First-principles data

When Sr₃HfTi₂O₉ (strontium hafnium titanium oxide) in P4/mmm is calculated with DFT-LDA, the calculated smallest direct gap is 2.028 eV.
When bismuth oxide (Bi₂O₃) in Fd3̄m (under biaxial strain of +1% in the (111) plane) is calculated with mBJ, the calculated smallest direct gap is 3.918 eV. In the lab, unstrained Bi2O3 (β, tetragonal, P-421c) shows a band gap of 2.58 eV.
When LiCu₃O₂ (lithium copper oxide) in R3̄m is calculated with PBE+D3(BJ), the calculated smallest direct gap is 1.294 eV.
We ran r²SCAN+D4 on InGaS₃ (indium gallium sulfide) in Cm (under biaxial strain of +1.5% in the (010) plane) and found that its calculated smallest direct gap is 1.581 eV. Experiment gives unstrained InGaS3 (P61) a band gap of 2.73 eV (imaging spectroscopic ellipsometry).
When 15R-SiC in R3m (+1.5% biaxial strain in the (0001) plane, other dimensions held) is calculated with GFN1-xTB (tight binding), the calculated smallest direct gap is 3.117 eV. Measurements on unstrained SiC (3C, F-43m) find a smallest direct gap of 5.8 eV (X5v-X1c critical point transition, assigned with band calculation, reflectivity).
When SiGe in Pmm2 is calculated with DFT (PBE), the calculated smallest direct gap is 0.581 eV.
When Cd₂Zn₆S₇Se in Cm (under biaxial strain of +0.75% in the (010) plane) is calculated with DFT (PBEsol), the calculated smallest direct gap is 1.322 eV.
We ran HSEsol on a nanosheet of MgP₂SnS₆ and found that its calculated smallest direct gap is 3.136 eV.
We ran HSE06@PBE on YInN2 in P-3m1 (at 6 GPa) and found that its calculated smallest direct gap is 2.095 eV.
We ran DFT-LDA on GeBiSbTe₄ in R3m (under biaxial strain of -1% in the (0001) plane) and found that its calculated smallest direct gap is 0.254 eV. In the lab, unstrained GeBiSbTe4 (trigonal, R-3m) shows a band gap of 0.2 eV.
When Mo2Se3Te in P3m1 (-1% biaxial strain in the (0001) plane) is calculated with PBE0, the calculated smallest direct gap is 2.281 eV. In the lab, Mo2Se3Te (alloy, P63/mmc) shows an optical gap of 1.42 eV (1 layer, photoluminescence peak).
When InAlP₂ (indium aluminum phosphide) in P4̄m2 (+1% [110] uniaxial strain) is calculated with HSE06 hybrid DFT, the calculated smallest direct gap is 2.299 eV. When In0.5Al0.5P (zincblende random alloy, F-43m) is measured, the smallest direct gap is 2.6 eV (film, low-temperature optical absorption).
When CdSnO₂ (cadmium tin oxide) in P4/nmm (same cell size and shape as MgSnO₂) is calculated with DFT-LDA, the calculated smallest direct gap is 0.822 eV.
When double perovskite strontium gallium tantalate in Fm3̄m (+3% biaxial (110) strain at constant perpendicular cell length) is calculated with DFT (PBEsol), the calculated smallest direct gap is 3.707 eV.
We ran DFT (PBEsol) on AuCuGa2O4 in P-6m2 (at 9 GPa) and found that its calculated smallest direct gap is 1.643 eV.
When Ga2O3 in C2/c (on the lattice of Ru2O3) is calculated with r2SCAN meta-GGA, the calculated smallest direct gap is 2.352 eV. Experiment gives unstrained Ga2O3 (β, C2/m) a smallest direct gap of 4.9 eV (ARPES).
We ran HSE06@PBE on Ga₅Al₃Se₈ (gallium aluminum selenide) in P3m1 (under +2.25% shear between [11̄00] and [0001]) and found that its calculated smallest direct gap is 1.950 eV.
We ran DFT (PBE) on GeSi₃O₈ in Immm and found that its calculated smallest direct gap is 3.537 eV.
When Rb₄Si₂GeCS₂ in Cm (+1.6% [100] uniaxial strain) is calculated with HSE06@PBE, the calculated smallest direct gap is 1.706 eV.
When berndtite (tin disulfide) in P3̄m1 (under biaxial strain of -1.6% in the (0001) plane) is calculated with DFT-LDA, the calculated smallest direct gap is 1.700 eV. Experimentally, unstrained SnS2 (CdI2 type (C6), P-3m1) has a smallest direct gap of 2.88 eV (direct transition, optical absorption).
When γ-TaNO (under +0.75% shear between [001] and [010]) is calculated with DFT (PBE), the calculated smallest direct gap is 2.446 eV. In the lab, unstrained TaNO (C2/m) shows a smallest direct gap of 2.59 eV (powder, optical).
We ran GW (G0W0@PBE) on InAl₂N₃ (indium aluminum nitride) in P3̄m1 and found that its calculated smallest direct gap is 2.747 eV.
When CaCdF₄ (calcium cadmium fluoride) in R3̄m (same cell size and shape as PbCdF₄) is calculated with HSE06@PBE, the calculated smallest direct gap is 6.090 eV.
We ran DFT (PBE) on aluminum nitride (AlN) in P6̄m2 (initialized in the WC-type phase) (remark: doubtful: the gap is so narrow that the bands may be crossed or inverted) and found that its calculated smallest direct gap is 1.559 eV. As measured, AlN (F-43m) has a smallest direct gap of 5.93 eV (film, spectroscopic ellipsometry).
We ran PBE+D3 on Ga₅P₃As₂ in I4̄m2 and found that its calculated smallest direct gap is 1.196 eV. As measured, GaP0.6As0.4 (alloy, F-43m) has a smallest direct gap of 2.16 eV (polycrystal, 1e+17 carriers per cm³, 300 K, electroreflectance).
When Cd₂Zn₆S₅Se₃ in P3m1 (+1.5% biaxial (112̄0) strain at constant perpendicular cell length) is calculated with DFT (PBEsol), the calculated smallest direct gap is 0.624 eV.
When ScGaN2 in R-3m (+0.5% biaxial strain in the (0001) plane) is calculated with HSE06 hybrid DFT, the calculated smallest direct gap is 4.231 eV.
When Cu₄In₃AlO₈ (copper indium aluminum oxide) in C2/m (under biaxial strain of -1.5% in the (001) plane) is calculated with vdW-DF-cx, the calculated smallest direct gap is 0.831 eV.
We ran GW (G0W0@PBE) on MgLaYO₄ (magnesium lanthanum yttrium oxide) in I4mm (pressure: 6 GPa) and found that its calculated smallest direct gap is 4.375 eV.
We ran WC on indium phosphide (InP) (+2% uniaxial deformation along [111], cell otherwise fixed) and found that its calculated smallest direct gap is 0.373 eV. Measurements on unstrained InP (sphalerite, F-43m) find a band gap of 1.35 eV (at Γ).
When lithium metaborate (LiBO₂) in P2₁/c (-2.25% uniaxial deformation along [001], cell otherwise fixed) is calculated with DFT-LDA, the calculated smallest direct gap is 5.705 eV. As measured, unstrained LiBO2 (P21/c) has an optical gap of 7.56 eV (vacuum-UV transmission cutoff).
We ran SCAN on Mg₆S₅Se in P3m1 (under biaxial strain of -2% in the (101̄0) plane) and found that its calculated smallest direct gap is 3.431 eV.